Computed values

InBiSe$_3$ in C2/m, #12 by PET-OMat-S+D3(BJ) (machine-learned potential) => K$_0$ 36 GPa
layered α-lithium aluminate, (11$\bar{2}$0) face, slab thickness = 7.0 Å by rigid-ion Morse (force field) => surface energy σ 2.7 J m⁻²
Al$_4$InSb$_5$ in R3m, #160, (11$\bar{2}$0) face, slab thickness = 8.9 Å by revPBE => conduction band minimum below the vacuum level 3.7 eV
K$_3$BrI$_2$ in P$\bar{3}$m1, #164, (10$\bar{1}$0) face, slab thickness = 17.2 Å by GGA-PBE => conduction band minimum below the vacuum level 1.5 eV
Zn$_4$S$_3$Te in Amm2, #38 by optB88-vdW => E$_{form}$ -0.7 eV/atom
Si2CN4 in Aea2, neutral N vacancy (3-fold site), 28-atom cell by GGA-PBE => mean radial shift ⟨Δr⟩ of the defect's first neighbours (negative if inward) -0.065 Å, maximum displacement of a host atom from its unrelaxed position 0.499 Å
Zr$_2$Hf$_3$S$_{10}$ in C2/m, #12, isolated sheet, 2 monolayers by rSCAN => ionisation energy 6.7 eV
CdCaF$_4$ in C2/m, #12, (100) face, slab thickness = 6.2 Å by HSE06@PBE => calculated minimum direct energy gap 6.524 eV
WZrSe$_2$Te$_2$ in P3m1, #156, substitutional Sb impurity at the Zr site, 1 of 4 replaced by GGA-PBE => DOS near E$_F$ (about ±0.4 eV) 0.374 states/eV per atom
HgPt$_3$ in Pm$\bar{3}$m, #221, substitutional Ga impurity at the Hg site, 1 of 8 replaced by r²SCAN => DOS near E$_F$ (about ±0.4 eV) 0.838 states/eV per atom
potassium tetrafluoroaluminate in I$\bar{4}$m2, #119 by GGA-PBE => calculated band-gap energy 6.4 eV
GeSi3C3Sn in Cm, (010) surface, 10.3 Å film by PET-MAD-S 1.6 (machine-learned potential) => surface energy σ 1.9 J m⁻²
tantalum pentoxide in Cmmm, #65, (010) face, slab thickness = 6.5 Å by GGA-PBEsol => ionisation energy 5.6 eV
4H-silver in P6$_3$/mmc, #194, neutral Ag self-interstitial, 36-atom host supercell, chemical potentials taken from the elemental phases by EAM (force field) => energy of formation 4.1 eV
HZO in P2$_1$, #4, (100) face, slab thickness = 15.3 Å by HSE06@PBE => calculated band-gap energy 5.4 eV
In4TeSeS2 in #156, Bi dopant on a Se site (BiSe), substitution level 1/4 by PBE+D3(BJ) => lattice constant a 4.054 Å, lattice constant c 16.69 Å, average of the 3 shortest interatomic distances from the doping site 2.890 Å, ΔV/V (per-atom volumes) 1.085 %
rubidium sulfide, film, in (111) orientation,, approximately 9 Å thick by GGA-PBE => conduction band minimum below the vacuum level 1.2 eV
tungsten trioxide in Pmmn, #59, at a (100) biaxial strain of -1% by HSE03 => calculated largest spacing between adjacent energy levels near the Fermi level 1.503 eV, calculated ε(lowest unoccupied) − ε(highest occupied) 1.503 eV [expt.: unstrained WO3 (monoclinic, P21/c): band gap 2.8 eV]
Al$_3$YN$_4$ in Cm, #8, substitutional C impurity at the N site (site 3 of 8), 12.5% C substitution by GGA-PBEsol => total spin moment m$_s$ of the cell 1 μB, maximum atom-resolved spin moment 0.421 μB
Y3GaO6 in R3 by GGA-PBEsol => calculated band-gap energy 4.0 eV [expt.: Y3GaO6 (Cmc21): band gap 5.49 eV (powder, UV-visible absorption)]
GeSb in Fm-3m, (001) surface, 14.3 Å film by optB88-vdW (remark: doubtful: it includes the strain energy of another functional's geometry) => surface energy σ 0.5 J m⁻²
palladium in Fm$\bar{3}$m, #225 by EAM (force field) => K$_0$ 195 GPa [expt.: bulk modulus 189 GPa (isothermal)]
CrMo$_3$N$_4$ in P$\bar{6}$m2, #187, substitutional W impurity at the Mo site (site 2 of 2), 1 of 12 replaced by GGA-PBE (remark: doubtful) => lattice constant a 2.818 Å, lattice constant c 11.19 Å, average of the 6 shortest interatomic distances from the doping site 2.187 Å, ΔV/V (per-atom volumes) 0.139 %
GeSi$_3$O$_8$ in P$\bar{4}$, #81 by GGA-PBEsol => volume 15 Å^3/atom